According to HSE06 hybrid DFT, SnTi$_6$Zn in Pm$\bar{3}$ has a wavenumber of the lowest-lying optical phonon at the Brillouin zone centre (negative if imaginary) of 117.1 cm⁻¹.
At the r²SCAN+D3(BJ)-ATM level, Ca$_4$O$_9$Ta$_2$ in P6$_3$/m shows a volume of 13.7 Å^3/atom.
At the DFT-LDA level, TaNb2As5 in Cmc21 shows a density of states within about 0.4 eV of the Fermi energy of 0.508 states/eV per atom.
According to HSE06 hybrid DFT, hcp Cd (under 3 GPa pressure) has a density of states within about 0.2 eV of the Fermi energy of 0.182 states/eV per atom and a Fermi velocity averaged over the Fermi surface of 16.49 10⁵ m/s.
According to r2SCAN meta-GGA, Al$_6$RuTi in P4/mmm has a ρ$_{calc}$ of 4.349 g/cc, a mean distance to the closest neighbouring atom of 2.697 angstrom, a unit-cell parameter a of 3.956 angstrom, a length of lattice vector c of 7.582 angstrom and an average Ru-site bond length (12 nearest neighbors) of 2.708 angstrom.
At the DFT-LDA level, BiSe$_3$Sr in C2/m shows a conduction-band effective mass of 0.22 mₑ.
According to rev-vdW-DF2, chalcopyrite As$_2$GeMg (remark: doubtful: it includes the strain energy of another functional's geometry) has a formation energy from the elements of -0.25 eV/atom.
At the EV93 level, LuNbO4 in P2/c shows an average ε$_∞$ of 4.849 and an orientationally averaged refractive index in the long-wavelength limit of 2.202.
At the PET-OMat-S (machine-learned potential) level, In$_3$S$_2$ in R$\bar{3}$m (remark: without LO-TO splitting) shows a highest phonon wavenumber at q = 0 (without LO–TO splitting) of 232 cm⁻¹.
At the HSE06 hybrid DFT level, MgSeTe$_4$Zn$_4$ in R3m (under 2 GPa pressure) shows a volume of 27.6 Å^3/atom.
According to DFT (PBEsol), AsCsKMg$_2$Sb in Imm2 has a bulk modulus B$_0$ of 20 GPa.
At the MS-PBEl level, FrRuCl$_{2}$F$_{4}$ in P$\bar{1}$ (remark: not the ground state) shows a largest atomic spin magnetic moment of 2.105 Bohr magnetons.
According to r2SCAN meta-GGA, Ta3Cu2Al3 in P3m1 has a formation energy from the elements of -0.03 eV/atom.
At the HSE06 hybrid DFT level, CSi$_5$Sn$_2$ in Cmm2 (remark: doubtful: it includes the strain energy of another functional's geometry) shows a formation energy from the elements of 0.38 eV/atom.
At the DFT (PBEsol) level, AuIn$_2$Pt$_5$ in I4/mmm shows a wavenumber of the lowest-lying optical phonon at the Brillouin zone centre (negative if imaginary) of 57.05 cm⁻¹, a phonon-limited basal-plane resistivity at 300 K of 20.93 micro-ohm cm, a phonon-limited electrical resistivity ρ$_c$ at 300 K of 21.60 micro-ohm cm, an electron-phonon coupling strength λ of 0.285 and an electron MFP at 300 K of 8.195 nm.
Measurements on Fe0.25Pt0.75 (alloy, Fm-3m) find a saturation moment per atom of 0.94 μB (4.2 K, magnetization). According to r²SCAN+rVV10, L12 Pt3Fe in Pm-3m has a magnetic moment of 1.20 μB per atom.
According to rev-vdW-DF2, C$_4$Hf$_2$TaW in I4/mmm has a density of states within about 0.2 eV of the Fermi energy of 0.279 states/eV per atom.
According to vdW-DF3-opt1, AgPt in Fddd has a density of states within about 0.4 eV of the Fermi energy of 0.834 states/eV per atom.
At the r²SCAN+D3(BJ)-ATM level, Cd3ZnSeTe3 in R3m shows a formation energy from the elements of -0.58 eV/atom.
At the DFT (PBEsol) level, Au$_2$CaS$_3$SnTe in Cm shows a polycrystalline shear modulus in the Voigt-Reuss-Hill approximation of 11.32 GPa, a Hill Young's modulus E$_H$ of 31.28 GPa, a VRH Poisson's ratio of 0.381, a polycrystalline longitudinal elastic wave velocity v$_l$ of 3.063 km s⁻¹ and a speed of sound (shear waves, polycrystal) of 1.342 km s⁻¹.
At the SevenNet-0 (machine-learned potential) level, CoCu3Al2 in Cmmm shows a wavenumber of the lowest-lying optical phonon at the Brillouin zone centre (negative if imaginary) of 105.4 cm⁻¹.
According to r2SCAN meta-GGA, Mn$_6$N in P$\bar{3}$1m has a calculated energy band gap of 0.00 eV.
At the HSE06 hybrid DFT level, B$_4$N$_5$Sc in I$\bar{4}$m2 shows a wavenumber of the lowest-lying optical phonon at the Brillouin zone centre (negative if imaginary) of -97.84 cm⁻¹.
According to SevenNet-0 (machine-learned potential), Co$_2$FeLa in C2/m has a maximum zone-centre phonon frequency ω$_{max}$ of the modelled cell of 240.4 cm⁻¹.